Computed values

copper zinc tin selenide (Cu₂ZnSnSe₄) [I4̄2m] | DFT (PBE) | average volume per atom 24.0 Å³ per atom [observed: volume = 22.93 Å³/atom (diffraction)]
Ir₃Mn [Cmcm], -2% isotropic strain within the (001) plane | PET-OMat-S (machine-learned potential) | average volume per atom 13.4 Å³ per atom
N₈PbSi₅ [R3̄m] | GFN1-xTB (tight binding) | average volume per atom 9.8 Å³ per atom
LuPb2AsS6 [P4/mmm] | r2SCAN meta-GGA | average volume per atom 24.6 Å³ per atom